Compound & Symmetry & System & Functional & Remark & Result & observed \\
\hline
moschelite (HgI) & I4/mmm & at 1 GPa & r2SCAN+D3(BJ) & - & atomic volume 34.0 Å^3/atom & HgI (I4/mmm) at ambient pressure: volume = 34.92 Å³/atom (150 K, diffraction) \\
GaN$_3$ScY & Imm2, No. 44 & - & r2SCAN meta-GGA & - & hole effective mass m$_h$* harmonically averaged over directions 0.477 m_0 & - \\
PbS$_5$Zn$_4$ & I4/mmm, No. 139 & - & GGA-PBEsol & - & atomic volume 18.1 Å^3/atom & - \\
LuNi$_4$P$_2$ & P4$_2$/mnm, No. 136 & -0.75% (100) biaxial strain & r2SCAN meta-GGA & - & DOS within ~0.4 eV of E$_F$ 0.652 states/eV per atom; strain energy 1.276 meV/atom; average in-plane stress (σ$_{xx}$ + σ$_{yy}$)/2 (tensile > 0) -2.185 GPa & - \\
sodium metaborate & P2$_1$/c, No. 14 & - & SevenNet-0 (machine-learned potential) & - & incompressibility 43 GPa & - \\
CdS$_3$Sn & R32, No. 155 & - & SevenNet-0 (machine-learned potential) & - & incompressibility 67 GPa & - \\
AuF$_8$Rb$_2$V & Immm, No. 71 & - & PBE+U & - & magnetization M 0.17 μ_B/atom & - \\
ordered In$_{0.25}$Sc$_{0.625}$Al$_{0.125}$N & P3m1, No. 156 & constrained to the In$_2$Ga$_5$AlN$_8$ lattice & PW91 & - & electron effective mass m* 0.41 m_0 & - \\
CsNiO$_4$Sn & P2$_1$, No. 4 & - & PBE+U & - & lattice parameter a 5.731 angstrom; b 9.866 angstrom; unit-cell parameter c 5.736 angstrom; lattice angle β of the conventional cell 119.9 deg & - \\
GeHfNZr & R3m, No. 160 & +3% strain along the [0001] axis, no transverse cell relaxation & GGA-PBEsol & doubtful & strain energy 9.578 meV/atom & - \\
AlGa$_3$N$_5$PSc$_2$ & P3, No. 143 & +1.5% (11$\bar{2}$0) biaxial strain & MACE-MPA-0+D3(BJ) (machine-learned potential) & - & atomic volume 13.3 Å^3/atom & - \\
SC16 gallium monoarsenide & - & under an applied pressure of 4 GPa & GGA-PBEsol & - & calculated band-gap energy 0.00 eV & GaAs (F-43m) at ambient pressure: band gap = 1.43 eV (bulk) \\
AgZn & P$\bar{6}$m2, No. 187 & - & WC & doubtful: it includes the strain energy of another functional's geometry & total energy with respect to the CsCl structure type 10.99 meV/atom & - \\
cubic barium metatitanate & Pm$\bar{3}$m, No. 221 & -0.8% (001) biaxial strain & revPBE & - & calculated E$_g$ (direct) 1.878 eV & unstrained BaTiO3 (Pm-3m): band gap = 3.41 eV (thermal gap from high-temperature equilibrium conductivity (above 600 C), conductivity minimum vs PO2) \\
Ba$_2$O$_6$SnTi & Fm$\bar{3}$m, No. 225 & - & LAK & - & atomic volume 13.8 Å^3/atom & - \\
ordered Na$_{0.5}$Li$_{0.5}$BF$_4$ & Amm2, No. 38 & (010) biaxial strain, ε$_∥$ = +1%, ε$_⊥$ = 0 & GGA-PBEsol & - & electron effective mass m* 0.67 m_0 & - \\